Calculated properties

| Compound | Space group | System | Functional | Result | measured |
|---|---|---|---|---|---|
| HfZrCN | R3m | - | DFT (PBEsol) | a-axis length 3.246 angstrom; c-axis lattice parameter 31.73 angstrom; density 10.18 g/cm3; average nearest-neighbor distance 2.261 angstrom | - |
| TiO2 | Pnma | +2% biaxial strain in the (010) plane | DFT (PBE) | a-axis length 6.100 angstrom; b 3.712 angstrom; c-axis lattice parameter 9.246 angstrom; density 2.534 g/cm3; average nearest-neighbor distance 1.850 angstrom; min. Ti–1NN distance 1.803 angstrom | unstrained TiO2 (phase not stated): density 4.24 g/cm³ (ceramic, true density) |
| O₈TaV₃ | Cmmm, #65 | +0.8% isotropic strain within the (100) plane | DFT (PBEsol) | a-axis length 6.470 angstrom; b 6.574 angstrom; c-axis lattice parameter 5.846 angstrom; density 6.168 g/cm3; average nearest-neighbor distance 1.943 angstrom; min. Ta–1NN distance 1.993 angstrom | - |
| SeTe₂Zn₃ | P3m1, #156 | - | DFT (r2SCAN) | a-axis length 4.214 angstrom; c-axis lattice parameter 20.76 angstrom; density 5.518 g/cm3; average nearest-neighbor distance 2.556 angstrom; min. Te–1NN distance 2.612 angstrom; longest center-to-vertex distance in the Te coordination polyhedron 2.652 angstrom | - |
| Mn2Ir5AlB2 | P4/mbm | - | DFT (PBE) | a-axis length 9.385 angstrom; c-axis lattice parameter 2.921 angstrom | - |
| BiCu₂S₃ | P2₁/c, #14 | - | DFT (PBEsol) | a-axis length 6.812 angstrom; b 6.583 angstrom; c-axis lattice parameter 12.84 angstrom; density 5.705 g/cm3; average nearest-neighbor distance 2.263 angstrom; β (conventional cell) 119.1 degrees | - |
| Pb₃S₂Te | I4/mmm, #139 | - | DFT (LDA) | a-axis length 4.282 angstrom; c-axis lattice parameter 18.02 angstrom; density 8.177 g/cm3; average nearest-neighbor distance 2.916 angstrom; min. Pb–1NN distance 2.869 angstrom; longest center-to-vertex distance in the Pb coordination polyhedron 3.149 angstrom | - |
| Ta3Nb2C5 | C2/m | +2% uniaxial strain along [010] | DFT (r2SCAN) | a-axis length 10.44 angstrom; b 3.224 angstrom; c-axis lattice parameter 7.708 angstrom; density 11.58 g/cm3; average nearest-neighbor distance 2.222 angstrom; min. C–1NN distance 2.208 angstrom | - |
| ordered Ga₀.₁₂₅Al₀.₈₇₅N | Pmm2, #25 | - | DFT (PBEsol) | a-axis length 3.107 angstrom; b 6.213 angstrom; c-axis lattice parameter 8.779 angstrom; density 3.632 g/cm3; average nearest-neighbor distance 1.896 angstrom; min. Ga–1NN distance 1.937 angstrom | - |
| wurtzite SeZn | P6₃mc, #186 | +1.5% isotropic strain within the (0001) plane | DFT (PBEsol) | a-axis length 4.039 angstrom; c-axis lattice parameter 6.481 angstrom; density 5.236 g/cm3; average nearest-neighbor distance 2.451 angstrom; min. Zn–1NN distance 2.451 angstrom; longest center-to-vertex distance in the Zn coordination polyhedron 2.462 angstrom | unstrained SeZn (wurtzite, P63mc): a = 3.98, c = 6.53 Å, density 5.266 g/cm³ |
| Co₂Si | Pnma, #62 | - | DFT (PBEsol) | a-axis length 4.807 angstrom; b 3.670 angstrom; c-axis lattice parameter 6.972 angstrom; density 7.880 g/cm3; average nearest-neighbor distance 2.280 angstrom | a = 4.918, b = 3.738, c = 7.109 Å (diffraction, on the paper's own axes), density 7.28 g/cm³ (C37) |
| Co2C | Pnnm | +2.4% biaxial strain in the (001) plane | DFT (PBE) | a-axis length 4.464 angstrom; b 4.467 angstrom; c-axis lattice parameter 2.815 angstrom; density 7.684 g/cm3; average nearest-neighbor distance 1.894 angstrom; min. C–1NN distance 1.894 angstrom | Co2C (Pnnm): a = 4.371, b = 4.447, c = 2.897 Å (diffraction, on the paper's own axes); unstrained Co2C (Pnnm): density 7.76 g/cm³ |
| Mo2SSe2Te | Pm | - | r2SCAN+D3(BJ) | a-axis length 5.746 angstrom; b 3.324 angstrom; c-axis lattice parameter 13.19 angstrom; density 6.717 g/cm3; average nearest-neighbor distance 2.519 angstrom; β (conventional cell) 90.01 degrees | - |
| AgCoCrO4 | Imma | - | PBE+U | a-axis length 5.948 angstrom; b 6.444 angstrom; c-axis lattice parameter 8.599 angstrom | - |
| AuIn₄Ni₇ | P6̄m2, #187 | under an applied pressure of 8 GPa | DFT (PBEsol) | a-axis length 4.269 angstrom; c-axis lattice parameter 10.35 angstrom; density 10.85 g/cm3; average nearest-neighbor distance 2.484 angstrom | - |
| HfO₃Zn | R3c, #161 | - | DFT (PBEsol) | a-axis length 5.264 angstrom; c-axis lattice parameter 14.27 angstrom; density 8.492 g/cm3; average nearest-neighbor distance 2.003 angstrom | - |